Simulation summary

PBE predicts that CoCdO<sub>2</sub> [R-3m] (biaxial ε<sub>∥</sub> = +3.6%, (0001) plane) has a mean Fermi velocity ⟨v<sub>F</sub>⟩ of 0.525 10⁵ m/s, a spin polarization P close to the Fermi level of -98.90 % and a maximum local spin moment of 2.582 Bohr magnetons.
LDA gives ordered Cd<sub>0.5</sub>Zn<sub>0.5</sub>Te [R3m] (biaxial ε<sub>∥</sub> = -0.75%, (0001) plane) a lowest ω<sub>opt</sub>(Γ) (< 0 if imaginary) of 33.87 cm⁻¹.
MACE-MPA-0 (machine-learned potential) predicts that LuAl5 [P6/mmm] has an elastic stiffness constant C<sub>44</sub> of 17.11 GPa, a VRH Poisson's ratio of 0.360, a polycrystalline P-wave velocity of 4.954 km/s, a transverse sound velocity v<sub>t</sub> of the polycrystalline aggregate of 2.315 km/s and a θ<sub>D</sub> from the mean sound velocity of 291.2 K.
PBEsol gives CoFe [Cmmm] (+0.75% uniaxial strain along [001]) a volume per atom of 11.1 Å³/atom. Experiment gives unstrained CoFe (Pm-3m) a volume of 11.66 Å³/atom (diffraction).